Simulation summary

Formula & Space group & System & measured & Method & Remark & Computed bandgap energy [eV] \\
\hline
SrMgOS & R3m & at 16 GPa & - & HSE06@PBE & - & 3.55 \\
TiHfCaBaO6 & I-4 & - & - & HSE & - & 4.38 \\
Sn6As3I2Cl & C2/m & at 0.5 GPa & - & r²SCAN & - & 0.00 \\
Cd2PI & R3m & +1.5% biaxial strain in the (0001) plane & - & PBE0@PBE & - & 1.48 \\
Sc2O2S & P63/mmc & - & - & GW (G0W0 from PBEsol) & - & 3.85 \\
Cs2HgCl4 & P21 & -1.6% biaxial strain in the (010) plane & - & PBEsol+D3(BJ) & doubtful: it relaxed to a cell whose proportions differ from the given one's by over 8% & 2.89 \\
MgBaF2Br2 & Cm & - & - & RPBE & - & 4.20 \\
Pb2TeO5 & C2/m & - & - & PBE0@PBE & - & 3.44 \\
C54 TiSi2 & - & +2% uniaxial strain along [010] & unstrained TiSi2 (Fddd): band gap 0 eV (a metal, no gap) & GGA-PBE & - & 0.00 \\
Sn2Ti2S5Se3 & Pm & on the lattice of Zr2Sn2S5Se3 & - & r²SCAN & - & 0.00 \\
In5PAs3Sb & R3m & - & - & PBE+D3 & - & 0.00 \\
Al2PAs & R3m & +1.5% biaxial strain in the (0001) plane & - & HSE06@PBE & - & 2.10 \\
KNaGa2O4 & P1 & - & - & GGA-PBE & - & 3.09 \\
BiCa6SbN2 & Fm-3m & - & - & AM05 & - & 0.28 \\
cubic spinel Ga2ZnO4 & - & - & - & HSE03 & - & 4.12 \\
NbMoHfS6 & P3m1 & - & - & DFT-LDA & - & 0.00 \\
PbVCs2Cl6 & Fm-3m & on the lattice of Cs2VPbBr6 & - & HSE & doubtful: the step to a band edge, which was taken from another method's bands, may not hold here & 2.76 \\
BaLiP & P-62m & +2.4% biaxial strain in the (0001) plane & - & GW (G0W0 from PBE) & - & 1.35 \\
Zr2PbBaO6 & P4/mmm & - & - & DFT-LDA & - & 3.29 \\
P4As & I4/mmm & - & - & GGA-PBE & - & 0.00 \\
Al2AsSb & P3m1 & -1% uniaxial strain along [1-100] & - & PBEsol0 & - & 1.74 \\
MoReS3Se & P-6m2 & +3% biaxial strain in the (0001) plane, other dimensions held & - & WC & - & 0.00 \\
Pt2S3Se & P3m1 & on the lattice of Zr2S3Se & - & GGA-PBEsol & - & 0.53 \\
PbHfMgSrO6 & Pmm2 & on the lattice of SrMgHfTiO6 & - & GGA-PBEsol & - & 2.18 \\
Al3InB4N8 & Pmm2 & on the lattice of GaAl3B4N8 & - & PBE+D3(BJ) & - & 0.87 \\
AlInN2 & P3m1 & - & Al0.5In0.5N (alloy, wurtzite, P63mc): optical gap 2.56 eV (film, sputtered on sapphire, degenerate n-type 10^20-10^21 cm-3, Burstein-Moss shifted) & RPBE+D3 & - & 1.09 \\
Hf2ZrSnSe8 & - & sheet, -0.5% biaxial strain in its plane & - & GGA-PBEsol & - & 0.00 \\
SrAl2B2O7 & R32 & - & - & GGA-PBE & - & 4.78 \\
TiZrBa2O6 & P4mm & - & TiZrBa2O6 (alloy, Pm-3m): band gap 3.3 eV (diffuse reflectance) & HSE & doubtful: the cell may not be fully relaxed & 3.35 \\
Ga4AlP2Bi3 & R3m & - & - & PW91 & - & 0.00 \\
GaB3N3As & Cm & at 3 GPa & - & HSE06@PBE & - & 1.19 \\
galena (PbS) & Fm-3m & - & band gap 0.41 eV (direct) & r²SCAN+rVV10 & - & 0.52 \\